{"compound": "Sn₆GeSi₉", "space_group": "R3m", "system": "-1.5% strain applied along the [112̄0] axis", "method": "DFT-PBEsol", "calculated Eg [eV]": 0.00}
{"compound": "SnSiC2", "space_group": "P-4m2", "system": "+1.5% biaxial strain in the (110) plane", "method": "HSE06@PBE", "calculated Eg [eV]": 1.68}
{"compound": "HgCd₃S₃Se", "space_group": "P3m1", "system": "cell parameters taken from HgZn₃S₃Se", "method": "PBE0@PBE", "calculated Eg [eV]": 1.94}
{"compound": "rock-salt CdTe", "space_group": "Fm-3m", "method": "AM05", "calculated Eg [eV]": 0.00, "experiment": "CdTe (phase not stated): band gap 1.5 eV (rounded value)"}
{"compound": "CdZnTe₂", "space_group": "R3̄m", "method": "DFT-PBE", "calculated Eg [eV]": 0.00}
{"compound": "Y₂SSe₂", "space_group": "P6̄m2", "method": "HSE06@PBE", "calculated Eg [eV]": 1.82}
{"compound": "Pb2GaVO6", "space_group": "P4/mmm", "method": "WC", "calculated Eg [eV]": 0.00}
{"compound": "Li₂TaNbO₆", "space_group": "P4mm", "method": "PBE0@PBE", "calculated Eg [eV]": 4.43}
{"compound": "Co₂Al₅", "space_group": "C2/m", "system": "biaxially strained by +0.8% in the (100) plane", "method": "rev-vdW-DF2", "calculated Eg [eV]": 0.00}
{"compound": "InGa₂AlO₆", "space_group": "Cm", "system": "+2.25% [001]/[010] shear strain", "method": "DFT-PBE", "calculated Eg [eV]": 2.09}
{"compound": "Al₄P₃As", "space_group": "R3m", "system": "+2.25% [11̄00]/[0001] shear strain", "method": "HSE03", "calculated Eg [eV]": 1.80}
{"compound": "ZnCdSe₂", "space_group": "P3m1", "method": "DFT-HSE06", "calculated Eg [eV]": 1.65, "experiment": "ZnCdSe2 (alloy, F-43m): band gap 2.1 eV (experimental value quoted from Adachi's 2009 compilation)"}
{"compound": "Ge₄SSe₇", "space_group": "C2", "system": "biaxially strained by +1.5% in the (010) plane", "method": "HSE06@PBE", "calculated Eg [eV]": 2.65}
{"compound": "CaMgGe", "space_group": "F4̄3m", "method": "PBE+D3", "calculated Eg [eV]": 0.88}
{"compound": "rhombohedral Ni3Se2", "space_group": "R32", "system": "-1% biaxial strain in the (0001) plane", "method": "DFT-PBEsol", "calculated Eg [eV]": 0.00}
{"compound": "Sn₈S₂Se₃Te₃", "space_group": "Pmm2", "system": "biaxially strained by -1% in the (010) plane", "method": "DFT-PBE", "calculated Eg [eV]": 0.00}
{"compound": "NiAgIn2", "space_group": "C2/m", "method": "DFT-PBE", "calculated Eg [eV]": 0.00}
{"compound": "RuRhNi", "space_group": "P3m1", "system": "cell parameters taken from RuCoNi", "method": "DFT-r2SCAN", "calculated Eg [eV]": 0.00}
{"compound": "In₃AlN₄", "space_group": "Pc", "method": "HSE06@PBE", "calculated Eg [eV]": 1.41}
{"compound": "zinc-blende ZnS", "system": "biaxially strained by +3% in the (001) plane", "method": "GW (G0W0 from PBE)", "calculated Eg [eV]": 2.89, "experiment": "unstrained ZnS (sphalerite, F-43m): band gap 3.6 eV (at Γ)"}
{"compound": "YSc₄N₅", "space_group": "Immm", "method": "DFT-PBE", "remark": "doubtful: the gap is so narrow that the bands may be crossed or inverted", "calculated Eg [eV]": 0.02}
{"compound": "rock-salt NaCl", "method": "HSE06@PBE", "calculated Eg [eV]": 6.49, "experiment": "band gap 8.72 eV (from Wannier series limit, n=1 and 2 lines, optical exciton series)"}
{"compound": "orthorhombic BaTiO₃", "system": "ε_biax = +2.4% in the (001) plane, all other strains zero", "method": "PBE0", "calculated Eg [eV]": 4.43, "experiment": "unstrained BaTiO3 (perovskite, P4mm): band gap 3.3 eV (approximate)"}
{"compound": "Ga₃AlN₄", "space_group": "R3̄m", "system": "biaxially strained by +0.75% in the (0001) plane", "method": "r²SCAN+D3(BJ)", "calculated Eg [eV]": 1.55, "experiment": "Ga3AlN4 (alloy, P63mc): band gap 3.95 eV (film, 106 nm, 300 K, spectroscopic ellipsometry)"}